Compound; Space group; Case; lab value; Functional; Remark; Result
CaNi5; P6/mmm; on the lattice of CaZn5; -; LAK; -; "density of states within about 0.2 eV of the Fermi level 1.175 states/eV per atom; spin polarisation near the Fermi level -74.93 %; largest spin moment on one atom 0.842 μB"
In2GaAlS6; Cm; -; -; DFT-PBE; -; formation energy -0.66 eV per atom
orthorhombic CGeSiSn; Pmn21, orthorhombic; -; -; DFT-r2SCAN; doubtful: it includes the strain energy of another functional's geometry; formation energy 0.24 eV per atom
trigonal As2HgO6; P-31m, trigonal; biaxially strained by +2.25% in the (0001) plane; -; r2SCAN+rVV10; -; calculated smallest direct gap 1.884 eV
orthorhombic AlAs3Ga2; Imm2, orthorhombic; biaxially strained by +0.8% in the (001) plane; -; PBE+D3(BJ); -; calculated smallest direct gap 0.742 eV
orthorhombic B2CoFeNi2; Fmm2, orthorhombic; -; -; PET-OMat-S (machine-learned potential); -; formation energy -0.26 eV per atom
trigonal N3TiZr2; P-3m1, trigonal; biaxially strained by -1% in the (0001) plane; -; MACE-MPA-0 (machine-learned potential); -; volume 11.2 Å³ per atom
rhombohedral CdHgSSe; R3m, rhombohedral; biaxially strained by -3% in the (0001) plane; -; revPBE; -; "energy relative to the unstrained cell 14.13 meV/atom; mean in-plane stress, positive in tension -2.687 GPa"
Na4BaGdSi8; Ima2; -; -; PBE+U; -; formation energy -0.10 eV per atom
tetragonal HfO4Si; I41/amd, tetragonal; [110]–[001] shear strain: +4.5%; unstrained HfO4Si (amorphous): band gap 6.0 eV; DFT-PBEsol; -; calculated band gap 5.31 eV
rhombohedral C2SiSn; R3m, rhombohedral; -; -; PBEsol+D3; -; "elastic constant C13 62.85 GPa; elastic constant C33 391.7 GPa; elastic constant C44 102.5 GPa"
K4InTaCl12; R-3m; -1.5% biaxial strain in the (0001) plane; -; DFT-PBEsol; -; "energy relative to the unstrained cell 1.692 meV/atom; mean in-plane stress, positive in tension -0.436 GPa"
β-Cr2N; P-31m; +1.5% biaxial strain in the (0001) plane; unstrained Cr2N (P-31m): volume 9.97 Å³/atom (diffraction); PET-OMAD-S (machine-learned potential); -; volume 9.4 Å³ per atom
tetragonal As2In6P3Sb; P-4m2, tetragonal; P = 4 GPa; -; DFT-PBEsol; -; "lattice constant a 4.193 Å; lattice constant c 17.73 Å; density 5.610 g/cm³; mean distance to the nearest neighbour 2.542 Å; shortest distance from P to its first shell of neighbours 2.517 Å; longest distance from P to its first shell of neighbours 2.518 Å"
cubic C4NbTa3; Pm-3m, cubic; biaxially strained by +0.8% in the (001) plane; -; DFT-PBE; -; lowest optical phonon at the zone centre (negative if imaginary) 140.5 cm⁻¹
hexagonal GaInO6Y2; P-6m2, hexagonal; -; -; SevenNet-0 (machine-learned potential); -; elastic constant C44 72.89 GPa
Ir2GeSi; P21; -; -; DFT-PBE; -; formation energy -0.34 eV per atom
monoclinic InSe; -; -; -; PBE+D3(BJ); -; lowest optical phonon at the zone centre (negative if imaginary) 51.65 cm⁻¹
AuCu3-type LaSn3; -; ε_[001] = +0.75%, uniaxial; unstrained LaSn3 (Pm-3m): volume 27.17 Å³/atom (diffraction); DFT-r2SCAN; -; volume 27.7 Å³ per atom
stannite-type CdCu2Se4Sn; -; biaxially strained by -1.6% in the (001) plane; -; DFT-r2SCAN; without LO-TO splitting; highest zone-center phonon frequency 232 cm⁻¹
zinc-blende GaP; F-43m; -; volume 20.24 Å³/atom (diffraction); DFT-PBEsol; -; volume 20.1 Å³ per atom
trigonal MoSe3TeW; P3m1, trigonal; -; -; DFT (LDA); -; volume 20.8 Å³ per atom
orthorhombic Al6TaTi; Cmmm, orthorhombic; biaxially strained by -1% in the (001) plane; -; DFT-PBEsol; -; volume 15.3 Å³ per atom
hexagonal Cu3Sn; P63/mmc, hexagonal; -; Cu3Sn (Cmcm): volume 14.29 Å³/atom (293 K, diffraction); r2SCAN+D3(BJ)-ATM; -; volume 13.9 Å³ per atom